First-principles data

With r2SCAN, we obtain for LuOF (#166) a lattice constant a of 3.733 Å, a lattice constant c of 18.60 Å, a density of 9.316 g/cm³, a mean distance to the nearest neighbour of 2.274 Å and a shortest distance between two atoms of 2.221 Å. Measurements on it find a = 3.718, c = 18.52 Å (rhombohedral, hexagonal axes).
Calculations on LiAgTe (#216) with PBEsol yield a lattice constant a of 6.502 Å, a density of 5.858 g/cm³, a mean distance to the nearest neighbour of 2.815 Å and a shortest distance between two atoms of 2.815 Å.
Calculations on ordered Hf0.25Zr0.25Ti0.5Si (#2) with r2SCAN yield a lattice constant a of 5.146 Å, a lattice constant b of 6.760 Å and a lattice constant c of 7.404 Å.
Calculations on GeSi2 (#156) with PBEsol yield a lattice constant a of 3.892 Å and a lattice constant c of 9.522 Å.
With PBE+D3(BJ), we obtain for Hf3ZrSe8 (C2/m) a lattice constant a of 25.11 Å, a lattice constant b of 3.724 Å and a lattice constant c of 6.437 Å.
With PBE+D3(BJ), we obtain for Br substituting for S in TaWS2Se2 (#187) (on 1 of 8 sublattice sites) a lattice constant a of 3.294 Å, a lattice constant c of 12.37 Å, a mean distance from the doped site to its 3 nearest neighbours of 2.627 Å and a change in volume per atom of 0.295 %.
Calculations on Al substituting for In in LaNbInC (#186) (doped with 12.5% aluminum) with PBE yield a lattice constant a of 3.337 Å, a lattice constant c of 16.55 Å, a mean distance from the doped site to its 15 nearest neighbours of 3.435 Å and a change in volume per atom of -0.811 %.
With PBE, we obtain for Mg substituting for Au in Li2AuP (#194) (doped with 12.5% magnesium) a lattice constant a of 4.309 Å, a lattice constant c of 7.764 Å, a mean distance from the doped site to its 3 nearest neighbours of 2.574 Å and a change in volume per atom of 0.357 %.
With LDA, we obtain for CeIr2Si2 (#67) a lattice constant a of 5.789 Å, a lattice constant b of 5.799 Å and a lattice constant c of 9.770 Å.
With PBEsol, we obtain for Si substituting for B (site 1 of 2) in GaBSb2 (#156) (on 1 of 18 sublattice sites) a lattice constant a of 3.994 Å, a lattice constant c of 13.34 Å, a mean distance from the doped site to its 4 nearest neighbours of 2.640 Å and a change in volume per atom of 1.214 %.
With PBEsol, we obtain for rock-salt ScC (#225) a lattice constant a of 4.638 Å, a density of 3.792 g/cm³, a mean distance to the nearest neighbour of 2.319 Å and a mean distance from C to its 6 nearest neighbours of 2.319 Å. Measurements on it find a density of 3.59 g/cm³.
With PBE, we obtain for ordered Ta0.5Nb0.5C (#187) a lattice constant a of 3.705 Å, a lattice constant c of 4.429 Å, a density of 9.394 g/cm³, a mean distance to the nearest neighbour of 2.139 Å and a shortest distance between two atoms of 2.139 Å.
With r²SCAN+D3(BJ), we obtain for HfSSe (#11) a lattice constant a of 6.086 Å, a lattice constant b of 3.684 Å, a lattice constant c of 6.371 Å, a density of 6.732 g/cm³, a mean distance to the nearest neighbour of 2.572 Å and a β of the conventional cell of 90.75 °.
Calculations on Te substituting for Cl in ordered RbCl0.5I0.5 (#123) (on 1 of 8 sublattice sites) with PBEsol yield a lattice constant a of 4.190 Å, a lattice constant c of 8.223 Å, a mean distance from the doped site to its 8 nearest neighbours of 3.641 Å and a change in volume per atom of 2.588 %.
With PBEsol, we obtain for Mg3AlScO6 (#8) a lattice constant a of 5.658 Å, a lattice constant b of 3.267 Å, a lattice constant c of 13.85 Å, a density of 3.154 g/cm³, a mean distance to the nearest neighbour of 1.967 Å and a mean distance from Sc to its 5 nearest neighbours of 1.977 Å.
Calculations on Cd substituting for Ag in chalcopyrite AgGaSe2 (doped with 12.5% cadmium) with PBE yield a lattice constant a of 6.060 Å, a lattice constant c of 11.46 Å, a mean distance from the doped site to its 4 nearest neighbours of 2.708 Å and a change in volume per atom of 1.726 %.
With PBEsol, we obtain for trirutile Fe2TeO6 a lattice constant a of 4.435 Å and a lattice constant c of 8.986 Å. In the lab, it shows a = 4.601, c = 9.087 Å (trirutile).
Calculations on N substituting for O (site 1 of 2) in ordered Hf0.5Zr0.5GeO4 (#82) (on 1 of 16 sublattice sites) with PBEsol yield a lattice constant a of 4.885 Å, a lattice constant c of 10.53 Å, a mean distance from the doped site to its nearest neighbour of 1.836 Å and a change in volume per atom of 0.837 %.
Calculations on Ga substituting for Sn in SnPtS2Se2 (#6) (on 1 of 4 sublattice sites) with PBE+D3(BJ) yield a lattice constant a of 5.174 Å, a lattice constant b of 3.718 Å, a lattice constant c of 6.392 Å, a mean distance from the doped site to its 6 nearest neighbours of 2.545 Å and a change in volume per atom of -3.970 %.
Calculations on TiS2 (#164) with PBE+D3(BJ) yield a lattice constant a of 3.357 Å, a lattice constant c of 5.511 Å, a density of 3.458 g/cm³, a mean distance to the nearest neighbour of 2.408 Å and a mean spacing of the layers of 5.511 Å. Measurements on TiS2 (P-3m1) find a = 3.408, c = 5.699 Å (hexagonal layered, powder) and a density of 3.242 g/cm³ (CdI2 type, single crystal, measured density).
With PBEsol, we obtain for InBNSb (#160) a lattice constant a of 3.617 Å, a lattice constant c of 18.10 Å, a density of 6.351 g/cm³, a mean distance to the nearest neighbour of 1.885 Å and a shortest distance between two atoms of 1.514 Å.
Calculations on BeZnO2 (#122) with PBE yield a lattice constant a of 4.306 Å, a lattice constant c of 8.028 Å, a density of 4.748 g/cm³, a mean distance to the nearest neighbour of 1.756 Å and a shortest distance between two atoms of 1.675 Å.
Calculations on stannite Cu2MnSnS4 with PBEsol yield a lattice constant a of 5.415 Å and a lattice constant c of 10.68 Å. Experimentally, it has a = 5.518, c = 10.807 Å (polycrystal).
Calculations on Zn substituting for Al (next to 4 Al and 10 Li) in Li5Al4 (P-3m1) (1 in 16) with PBEsol yield a lattice constant a of 4.421 Å, a lattice constant c of 8.319 Å, a mean distance from the doped site to its 14 nearest neighbours of 2.874 Å and a change in volume per atom of -0.703 %.
With PBEsol, we obtain for C substituting for N (next to 2 Hf and 4 Zr) in ordered Hf0.5Zr0.5N (#123) (+1% (001) epitaxial strain, dopant fraction 1/16) a lattice constant a of 3.232 Å, a lattice constant c of 4.521 Å, a mean distance from the doped site to its 6 nearest neighbours of 2.264 Å and a change in volume per atom of 0.308 %.
Calculations on Al substituting for Ga (site 4 of 5) in ordered In0.375Ga0.625Sb (#6) (on 1 of 10 sublattice sites) with PBE yield a lattice constant a of 7.835 Å, a lattice constant b of 4.504 Å, a lattice constant c of 14.94 Å, a mean distance from the doped site to its 4 nearest neighbours of 2.745 Å and a change in volume per atom of -0.002 %.
With PBE, we obtain for a (110)-oriented slab of NiAl (thickness: approx. 12 Å) a lattice constant a of 2.893 Å, a lattice constant b of 4.091 Å, a mean distance to the nearest neighbour of 2.474 Å and a height between the outermost atoms of 10.39 Å.
Calculations on Al substituting for Ni in NiFe (#166) (on 1 of 16 sublattice sites) with PBEsol yield a lattice constant a of 2.475 Å, a lattice constant c of 12.25 Å, a mean distance from the doped site to its 12 nearest neighbours of 2.509 Å and a change in volume per atom of 0.615 %.
Calculations on cubic VFeSb with PBEsol yield a lattice constant a of 5.722 Å. As measured, VFeSb (F-43m) has a = 5.823 Å (MgAgAs type (half-Heusler)).
With PBEsol, we obtain for Al substituting for Sn in AgCuNiSn (#216) (on 1 of 8 sublattice sites) a lattice constant a of 6.136 Å, a mean distance from the doped site to its 8 nearest neighbours of 2.572 Å and a change in volume per atom of -1.407 %.
Calculations on Sn substituting for Sb in cubic GaSb (on 1 of 16 sublattice sites) with PBEsol yield a lattice constant a of 6.108 Å, a mean distance from the doped site to its 4 nearest neighbours of 2.603 Å and a change in volume per atom of -0.203 %.
Calculations on C substituting for Ge (site 2 of 5) in SnGe5Se2Te4 (#8) (doped with 10% carbon) with PBEsol yield a lattice constant a of 21.04 Å, a lattice constant b of 4.071 Å, a lattice constant c of 7.392 Å, a mean distance from the doped site to its 6 nearest neighbours of 2.825 Å and a change in volume per atom of -2.212 %.